Computed values

FePtPdNi (#10) / DFT (PBEsol) / density of states within about 0.2 eV of the Fermi level 0.995 states/eV per atom / mean Fermi velocity 3.017 10⁵ m/s / spin polarisation near the Fermi level -62.76 % / largest spin moment on one atom 3.026 μB
TiHfCN (R3m) / HSE06 hybrid DFT / density of states within about 0.2 eV of the Fermi level 0.239 states/eV per atom / mean Fermi velocity 8.114 10⁵ m/s
thiourea (thiocarbamide) (#62) / HSE06+D3 (remark: doubtful) / hole mass (harmonic mean over directions) 1.312 m_e
BaPbSeTe (#160) / r2SCAN meta-GGA / mean electron mass 0.24 electron masses
molybdenum(IV) oxide (MoO2) (#205) / OFR2 / net moment 0.66 μB per atom
Ag2Sb2MnSe6 (#12), constrained to the Ag2Sb2MnS6 lattice / MACE-MPA-0 (machine-learned potential) / bulk modulus 70 GPa
In5BAlP7 (#160) / DFT (PBEsol) / density of states within about 0.4 eV of the Fermi level 0.051 states/eV per atom
Ba2ZnS3 (#62), +0.8% (001) biaxial strain / r2SCAN meta-GGA / volume 27.2 Å³ per atom [experiment: unstrained Ba2ZnS3 (Pnma): volume 26.74 Å³/atom (diffraction)]